{"compound": "B2 AgSc", "method": "DFT-r2SCAN", "bulk modulus B0 [GPa]": 89}
{"compound": "monoclinic Ni3Fe2Mn", "space_group": "C2/m", "method": "MEAM (force field)", "bulk modulus B0 [GPa]": 174}
{"compound": "trigonal Nb2TiN3", "space_group": "P-3m1", "method": "SevenNet-l3i5 (machine-learned potential)", "bulk modulus B0 [GPa]": 274}
{"compound": "InS", "space_group": "C2/m", "method": "PBE+D3(BJ)", "bulk modulus B0 [GPa]": 38}
{"compound": "rhombohedral Al2GaLuO6", "space_group": "R3", "method": "MACE-MPA-0+D3(BJ) (machine-learned potential)", "bulk modulus B0 [GPa]": 202}
{"compound": "monoclinic Sn2Ag3Au3", "space_group": "Pm", "method": "PET-OMat-S (machine-learned potential)", "bulk modulus B0 [GPa]": 74}
{"compound": "Cu2InGaO4", "space_group": "P-3m1", "method": "SevenNet-l3i5+D3(BJ) (machine-learned potential)", "bulk modulus B0 [GPa]": 148}
{"compound": "In4AlPAs4", "space_group": "Cm", "method": "PET-OMAD-S (machine-learned potential)", "bulk modulus B0 [GPa]": 58}
{"compound": "wurtzite GaP", "method": "WC", "bulk modulus B0 [GPa]": 87, "observed": "GaP (F-43m): bulk modulus = 89.3 GPa"}
{"compound": "B3 BeTe", "method": "DFT-PBEsol", "bulk modulus B0 [GPa]": 60, "observed": "bulk modulus = 66.8 GPa (zinc blende (B3), powder, 300 K)"}
{"compound": "tau-AlMn", "method": "DFT-PBEsol", "bulk modulus B0 [GPa]": 147}
{"compound": "cubic ScN", "method": "DFT (LDA)", "bulk modulus B0 [GPa]": 219, "observed": "bulk modulus = 221 GPa (powder, synchrotron XRD in a diamond anvil cell to 53.9 GPa)"}
{"compound": "Cd3AsBi", "space_group": "Cmme", "method": "PET-MAD-S 1.6 (machine-learned potential)", "bulk modulus B0 [GPa]": 37}
{"compound": "A15 Cr3Si", "method": "PET-OMat-S (machine-learned potential)", "bulk modulus B0 [GPa]": 237}
{"compound": "rhombohedral Hg6Zn2SeSTe6", "space_group": "R3m", "method": "Stillinger-Weber (force field)", "bulk modulus B0 [GPa]": 48}
{"compound": "In3PAs2", "space_group": "I-4m2", "method": "MACE-MPA-0 (machine-learned potential)", "bulk modulus B0 [GPa]": 58}
{"compound": "orthorhombic AlGaPSb", "space_group": "Pmm2", "method": "PET-OMAD-S (machine-learned potential)", "bulk modulus B0 [GPa]": 63}
{"compound": "monoclinic AlGaSc3N5", "space_group": "Cm", "method": "DFT-PBEsol", "bulk modulus B0 [GPa]": 214}
{"compound": "Nb", "space_group": "Im-3m", "method": "DFT-PBEsol", "bulk modulus B0 [GPa]": 180, "observed": "bulk modulus = 170 GPa (bcc)"}
{"compound": "trigonal ScAgO2", "space_group": "P3m1", "method": "MACE-MPA-0 (machine-learned potential)", "remark": "doubtful: the cell is unstable against strain in DFT", "bulk modulus B0 [GPa]": 74}
{"compound": "BaCaZr2O6", "space_group": "Cmcm", "method": "rigid-ion Morse (force field)", "bulk modulus B0 [GPa]": 166}
{"compound": "orthorhombic GaIn2P3", "space_group": "Imm2", "system": "lattice parameters set to In2GaAs3 values", "method": "DFT (LDA)", "bulk modulus B0 [GPa]": 44}
{"compound": "rhombohedral Mn2BiSbO6", "space_group": "R3", "method": "PET-OMat-S (machine-learned potential)", "bulk modulus B0 [GPa]": 77}
{"compound": "cubic Mg4GeSiO8", "space_group": "F-43m", "method": "DFT-PBEsol", "bulk modulus B0 [GPa]": 174}